Computed values

LAK predicts that Na4HgP2 [R-3m] has a calculated maximum gap around the Fermi energy of 1.394 eV and a calculated E_LUMO − E_HOMO of 1.394 eV.
HSE06 gives an atomically thin sheet of BiGeScTe4 a calculated maximum gap around the Fermi energy of 1.250 eV and a calculated E_LUMO − E_HOMO of 1.250 eV.
HSE06@PBE gives a neutral Te vacancy in a sheet of Al2TeSe (36-atom cell) a calculated maximum gap around the Fermi energy of 1.767 eV and a calculated E_LUMO − E_HOMO of 1.767 eV.
HSE06 gives a Sc_Al center (site 1 of 2) in trigonal AlBN2 [P3m1] (under -2% of biaxial strain in the (0001) plane (on the ordered crystal's own axes), 1 in 8) a calculated maximum gap around the Fermi energy of 4.134 eV and a calculated E_LUMO − E_HOMO of 4.134 eV.
r²SCAN predicts that a neutral S_Mg center (site 7 of 8) in trigonal MgS (magnesium sulfide) [P3m1] (64-atom cell) has a calculated maximum gap around the Fermi energy of 1.189 eV and a calculated E_LUMO − E_HOMO of 1.189 eV.
HSE06@PBE predicts that trigonal Cd3S5SeZn3 [P3m1] has a calculated maximum gap around the Fermi energy of 1.558 eV and a calculated E_LUMO − E_HOMO of 1.558 eV.
HSE06@PBE gives a neutral Al_In center in tetragonal AlInSe4Zn [I-4] (35-atom cell) a calculated maximum gap around the Fermi energy of 2.607 eV and a calculated E_LUMO − E_HOMO of 2.607 eV.
In the lab, undoped SiC (4H, P63mc) shows a band gap of 3.2 eV (scanning tunnelling spectroscopy). LDA gives a N_C center (site 1 of 2) in 4H-silicon carbide (6.25% N) a calculated maximum gap around the Fermi energy of 1.746 eV and a calculated E_LUMO − E_HOMO of 0.000 eV.
PBEsol gives a Sn_Fe center in monoclinic ferric phosphate (1 in 4) a calculated maximum gap around the Fermi energy of 0.936 eV and a calculated E_LUMO − E_HOMO of 0.000 eV.
PBE0 predicts that a neutral Si_Sn center (site 2 of 2) in orthorhombic GeO8SiSn2 [Cmm2] (24-atom cell) has a calculated maximum gap around the Fermi energy of 3.523 eV and a calculated E_LUMO − E_HOMO of 3.523 eV.
PBE0@PBE predicts that hexagonal ordered Mg0.75Zn0.25O [P-6m2] has a calculated maximum gap around the Fermi energy of 4.769 eV and a calculated E_LUMO − E_HOMO of 4.769 eV.
HSE06@PBE predicts that monoclinic GeN4Si2 [Pm] has a calculated maximum gap around the Fermi energy of 5.255 eV and a calculated E_LUMO − E_HOMO of 5.255 eV.
LDA predicts that trigonal MoSe3TeW [P3m1] has a calculated maximum gap around the Fermi energy of 0.692 eV and a calculated E_LUMO − E_HOMO of 0.692 eV.
SCAN predicts that beta-lithium aluminium hydride has a calculated maximum gap around the Fermi energy of 4.351 eV and a calculated E_LUMO − E_HOMO of 4.351 eV.
revPBE+D3(BJ) gives monoclinic ordered Si2.5Ge0.5N4 [Pm] a calculated maximum gap around the Fermi energy of 4.029 eV and a calculated E_LUMO − E_HOMO of 4.029 eV.
PBE predicts that a neutral V_Ge center (next to 1 S and 2 Se) in a sheet of ordered GeS0.5Se0.5 (32-atom cell) has a calculated maximum gap around the Fermi energy of 1.309 eV and a calculated E_LUMO − E_HOMO of 0.000 eV.
PBE predicts that InGaAlSb3 [Imm2] has a calculated maximum gap around the Fermi energy of 0.372 eV and a calculated E_LUMO − E_HOMO of 0.372 eV.
Measurements on BaZrO3 (cubic perovskite, Pm-3m) find a band gap of 4.74 eV (UV-visible transmittance). HSE06 gives tetragonal BaZrO3 (barium zirconate) [I4/mcm] a calculated maximum gap around the Fermi energy of 4.605 eV and a calculated E_LUMO − E_HOMO of 4.605 eV.
Experimentally, undoped SiO2 (hexagonal, P3121) has a band gap of 8.9 eV (direct). HSE06+D3(BJ) predicts that an Al_Si center (site 2 of 4) in monoclinic SiO2 (silica) [C2] (12.5% Al) has a calculated maximum gap around the Fermi energy of 6.478 eV, a calculated E_LUMO − E_HOMO of 0.508 eV, a cell spin magnetic moment of 1 μB and a largest atomic spin magnetic moment of 0.251 μB.
HSE03 gives a neutral H_i center in monoclinic NbO8TaY2 [C2] (24-atom cell) a calculated maximum gap around the Fermi energy of 3.320 eV, a calculated E_LUMO − E_HOMO of 1.488 eV, a cell spin magnetic moment of 1 μB and a largest atomic spin magnetic moment of 0.817 μB.
HSE06 gives rhombohedral B4GaN5 [R3m] a calculated maximum gap around the Fermi energy of 3.568 eV and a calculated E_LUMO − E_HOMO of 3.568 eV.
Measurements on Mg0.2Zn0.8O (alloy, wurtzite, P63mc) find an optical gap of 3.75 eV (film, 300 K, nominal composition, Mg fraction 0.1725 by EDX, Tauc plot of absorption). r²SCAN gives an Al_Zn center (site 1 of 2) in monoclinic ordered Mg0.2Zn0.8O [C2/m] (1 in 12) a calculated maximum gap around the Fermi energy of 1.973 eV and a calculated E_LUMO − E_HOMO of 0.000 eV.
LDA gives a neutral Sc_i center in trigonal ordered Sc0.5Al0.5N [P3m1] (36-atom cell) a calculated maximum gap around the Fermi energy of 1.716 eV and a calculated E_LUMO − E_HOMO of 0.000 eV.
Experimentally, MoSe1.5Te0.5 (alloy, P63/mmc) has an optical gap of 1.42 eV (1 layer, photoluminescence peak). HSE06@PBE predicts that trigonal ordered MoSe1.5Te0.5 [P3m1] has a calculated maximum gap around the Fermi energy of 1.046 eV and a calculated E_LUMO − E_HOMO of 1.046 eV.
PBEsol gives a Sb_Pb center in rhombohedral CdPbS2 [R-3m] (1 in 7) a calculated maximum gap around the Fermi energy of 0.688 eV and a calculated E_LUMO − E_HOMO of 0.000 eV.
HSE06@PBE gives CaCl2-type calcium bromide a calculated maximum gap around the Fermi energy of 5.964 eV and a calculated E_LUMO − E_HOMO of 5.964 eV.
In the lab, AlN (P63mc) shows a band gap of 6.05 eV (2H, direct). HSE06@PBE gives wurtzite aluminum nitride a calculated maximum gap around the Fermi energy of 5.616 eV and a calculated E_LUMO − E_HOMO of 5.616 eV.
Experimentally, KI (Fm-3m) has a band gap of 6.3 eV (direct). PBE0 predicts that cubic KI (potassium iodide) [Fm-3m] has a calculated maximum gap around the Fermi energy of 5.802 eV and a calculated E_LUMO − E_HOMO of 5.802 eV.
As measured, Mg2Si (Fm-3m) has a band gap of 0.78 eV (optical indirect gap). rev-vdW-DF2 gives beta-magnesium silicide a calculated maximum gap around the Fermi energy of 0.273 eV and a calculated E_LUMO − E_HOMO of 0.273 eV.
In experiments on undoped ZnSe0.5Te0.5 (alloy, F-43m), the band gap is 2.3 eV. optB88-vdW gives a neutral Se_i center in trigonal ordered ZnSe0.5Te0.5 [P3m1] (under +3% of biaxial strain in the (0001) plane, 36-atom cell) a calculated maximum gap around the Fermi energy of 0.564 eV and a calculated E_LUMO − E_HOMO of 0.564 eV.
Measurements on undoped PbSe (halite, Fm-3m) find a band gap of 0.27 eV. PBEsol predicts that a Bi_Pb center in rock-salt lead selenide (1 in 16) has a calculated maximum gap around the Fermi energy of 0.207 eV and a calculated E_LUMO − E_HOMO of 0.000 eV.
PBE predicts that tetragonal O8Si2TaY [I-4m2] has a calculated maximum gap around the Fermi energy of 3.428 eV and a calculated E_LUMO − E_HOMO of 3.428 eV.